Compound  Space group  System  Method  Remark  Conduction band minimum below the vacuum level [eV]  measured
Hf1 S3  P2_1/m, No. 11  atomically thin sheet, 2-layer stack  DFT-PBEsol  -  5.0  -
1T-HfS2  -  atomically thin sheet, 1-layer  DFT (r2SCAN)  -  5.1  -
Bi1 F6 Na1  Fm-3m, No. 225  (001) facet, 4.3-Å-thick slab  DFT-PBEsol  -  6.5  -
c-BN  -  (110) facet, 6.4-Å-thick slab  HSE03  -  4.0  BN (cubic, F-43m): electron affinity = -0.3 eV
Ag1 Cl2 Li1  R-3m, No. 166  (10-10) facet, 6.4-Å-thick slab  DFT-PBE  -  4.6  -
10H-PbI2  -  atomically thin sheet, 3-layer stack  r2SCAN+D3(BJ)  -  3.8  -
orthorhombic GeSe  -  atomically thin sheet, 1-layer  DFT (LDA)  -  3.7  GeSe (Pnma): electron affinity = 4.27 eV (ionisation energy less the band gap)
Ge2 Sn1 Te3  Cm, No. 8  (010) facet, 8.6-Å-thick slab  TPSS  -  4.0  -
ordered Hf0.75Zr0.25NCl  Cm, No. 8  atomically thin sheet, 1-layer  optB88-vdW  -  4.8  -
N2 Si1 Zn1  R3m, No. 160  (11-20) facet, 9.2-Å-thick slab  DFT-PBE  -  4.3  -
MgTe  -  (11-20) film, about 9 Å thick, with Se for the outermost Te  DFT-PBE  -  3.4  -
Mg1 S2 Se1 Zn2  I-4m2, No. 119  (100) facet, 8.0-Å-thick slab  HSE06@PBE  -  3.4  -
ZrSn2PtSe8  P2/m  sheet, 2 layers  r2SCAN+D3(BJ)  -  5.4  -
ThGeO4  I41/a  (001) surface, 8.6 Å film  DFT-PBEsol  -  3.0  -
Al1 Br4 Cs1  Pnma, No. 62  (001) facet, 15.4-Å-thick slab  DFT-PBE  -  2.9  -
O4 Pb1 Sn3  Amm2, No. 38  atomically thin sheet, 1-layer  r2SCAN+rVV10  doubtful  2.8  -